PBEsol run on delafossite CuGaO2 (R-3m) finished: a-axis length = 2.974 Å, c-axis length = 17.14 Å, density ρ = 6.271 g/cm³, ⟨dNN⟩ = 1.882 Å, average distance between Ga and its 6 nearest neighbours = 1.993 Å [expt.: a = 2.977, c = 17.171 Å (delafossite), density = 6.034 g/cm³ (X-ray)]
PBEsol run on CdIn2S4 (Fd-3m) finished: a-axis length = 10.86 Å, density ρ = 4.883 g/cm³, ⟨dNN⟩ = 2.552 Å [expt.: a = 10.797 Å, density = 4.934 g/cm³ (spinel, X-ray density)]
PBEsol run on MgAl2O4 spinel (Fd-3m), at 4.5 GPa finished: a-axis length = 8.045 Å, density ρ = 3.629 g/cm³, ⟨dNN⟩ = 1.913 Å, d_min(O–first shell) = 1.911 Å, longest center-to-vertex distance in the O coordination polyhedron = 1.927 Å, relative volume variation = -2.212 % [expt.: MgAl2O4 (Fd-3m) at ambient pressure: density = 3.6 g/cm³; MgAl2O4 (spinel, Fd-3m) at ambient pressure: a = 8.08 Å (299 K, X-ray diffraction)]
PBEsol run on Cu2CaSi2 (I4/mmm) finished: a-axis length = 4.012 Å, c-axis length = 9.812 Å, density ρ = 4.695 g/cm³, ⟨dNN⟩ = 2.510 Å [expt.: a = 4.04, c = 10 Å]